{"formula": "ZrSiC2", "sg": "P3m1, trigonal", "case": "neutral vacancy on the carbon sublattice (next to 4 Zr), 32 atoms/cell", "xc": "SCAN", "largest spin moment on one atom [μB]": 0.227}
{"formula": "InAlPAs", "sg": "Pm", "case": "Sn substituting for As (site 2 of 3), 1 in 6", "xc": "DFT (PBEsol)", "remark": "doubtful", "net spin moment of the cell [μB]": 0.268, "largest spin moment on one atom [μB]": 0.064}
{"formula": "Au4Al5Ga3", "sg": "P-43m, cubic", "case": "neutral vacancy on the gallium sublattice, 24 atoms/cell", "xc": "PBE+D3(BJ)", "density of states within about 0.4 eV of the Fermi level [states/eV per atom]": 0.351}
{"formula": "GeSiO4", "sg": "Cmmm, orthorhombic", "case": "neutral vacancy on the oxygen sublattice (next to 2 Ge and 1 Si), supercell size: 24 atoms, reference: pure elements", "xc": "r2SCAN meta-GGA", "formation energy [eV]": 5.16}
{"formula": "Na2CrO4", "sg": "Cmcm, orthorhombic", "case": "cadmium on the sodium site (4-fold site), 1/12 substitution", "xc": "DFT-LDA", "net spin moment of the cell [μB]": 1, "largest spin moment on one atom [μB]": 0.578}
{"formula": "In2GaAl3P6", "sg": "P31m, trigonal", "xc": "TPSS", "electron effective mass [electron masses]": 0.33}
{"formula": "Mo2S3Se", "sg": "Pmn21, orthorhombic", "xc": "r2SCAN+rVV10", "calculated widest gap near the Fermi level [eV]": 0.849, "calculated gap between filled and empty levels [eV]": 0.849, "expt.": "Mo2S3Se (alloy, P63/mmc): optical gap = 1.79 eV (1 layer, photoluminescence)"}
{"formula": "In2GaAlAs3N", "sg": "Pm, monoclinic", "xc": "DFT (PBE)", "volume [Å³ per atom]": 22.7}
{"formula": "SnGeSe4", "case": "sheet", "xc": "PBE+D3(BJ)", "remark": "doubtful: the gap is so narrow that the bands may be inverted", "hole mass (harmonic mean over directions) [m_e]": 0.317}
{"formula": "MnP-type VAs", "xc": "DFT (PBE)", "density of states within about 0.2 eV of the Fermi level [states/eV per atom]": 0.610}
{"formula": "geikielite (MgTiO3)", "sg": "R-3, rhombohedral", "case": "(11-20) slab, 7.6 Å slab", "xc": "PET-OMAD-S (machine-learned potential)", "surface energy [J/m²]": 1.41}
{"formula": "CoPdGe2 (1 0 0) surface", "sg": "Pmn21, orthorhombic", "case": "5.1 Å slab", "xc": "PET-OMat-S (machine-learned potential)", "surface energy [J/m²]": 1.19}
{"formula": "TaWO4 (1 1 0) surface", "sg": "I41md, tetragonal", "case": "4.9 Å slab", "xc": "r2SCAN meta-GGA", "work function [eV]": 4.65}
{"formula": "tetragonal GeO2 (1 1 0) surface", "case": "12.5 Å slab", "xc": "DFT-LDA", "ionization energy [eV]": 8.21}
{"formula": "AuIn (1 1 0) surface", "sg": "P4/mmm, tetragonal", "case": "8.0 Å slab", "xc": "r2SCAN meta-GGA", "remark": "doubtful: it includes the strain energy of another functional's geometry", "surface energy [J/m²]": 0.45}
{"formula": "SnSi5C4Ge2", "sg": "P3m1", "case": "Ga substituting for Si (site 3 of 5), 5% Ga", "xc": "r2SCAN+D3(BJ)-ATM", "density of states within about 0.4 eV of the Fermi level [states/eV per atom]": 0.088}
{"formula": "Ta3NbN4O4", "sg": "Cm", "xc": "DFT (PBE)", "formation energy [eV per atom]": -1.87}
{"formula": "InGaP2 (1 0 0) surface", "sg": "Pmn21, orthorhombic", "case": "6.0 Å slab", "xc": "DFT (PBEsol)", "mean distance to the nearest neighbour [Å]": 2.385, "distance between the film's outermost nuclei [Å]": 4.589, "shortest distance between two atoms [Å]": 2.313}
{"formula": "GaAlSb2 (11-20) surface", "sg": "R3m, rhombohedral", "case": "4.3 Å slab", "xc": "DFT-LDA", "mean distance to the nearest neighbour [Å]": 2.592, "distance between the film's outermost nuclei [Å]": 2.770, "shortest distance between two atoms [Å]": 2.577}
{"formula": "θ-Al2O3 (1 1 0) surface", "case": "5.7 Å slab", "xc": "PBE+D3(BJ)", "remark": "doubtful: it includes the strain energy of another functional's geometry", "surface energy [J/m²]": 1.86, "expt.": "Al2O3 (phase not stated): mean surface energy = 0.905 J/m² (polycrystal)"}
{"formula": "VPtNi (1 0 0) surface", "sg": "Imm2, orthorhombic", "case": "5.3 Å slab", "xc": "DFT (PBEsol)", "mean distance to the nearest neighbour [Å]": 2.444, "distance between the film's outermost nuclei [Å]": 3.770, "shortest distance between two atoms [Å]": 2.416}
{"formula": "ZnSiN2", "sg": "P3m1, trigonal", "case": "indium on the zinc site, 1/9 substitution", "xc": "DFT-LDA", "substitution energy [eV]": 2.13}
{"formula": "In2AlAs3 (1 0 0) surface", "sg": "I-4m2, tetragonal", "case": "10.5 Å slab", "xc": "r2SCAN+D3(BJ)", "electron affinity [eV]": 4.11}
{"formula": "TiC", "sg": "I4/mmm, tetragonal", "xc": "DFT (PBEsol)", "lattice constant a [Å]": 3.037, "lattice constant c [Å]": 4.295, "density [g/cm³]": 5.021, "mean distance to the nearest neighbour [Å]": 2.147, "mean distance from Ti to its 6 nearest neighbours [Å]": 2.147, "expt.": "TiC (fcc, Fm-3m): density = 4.94 g/cm³"}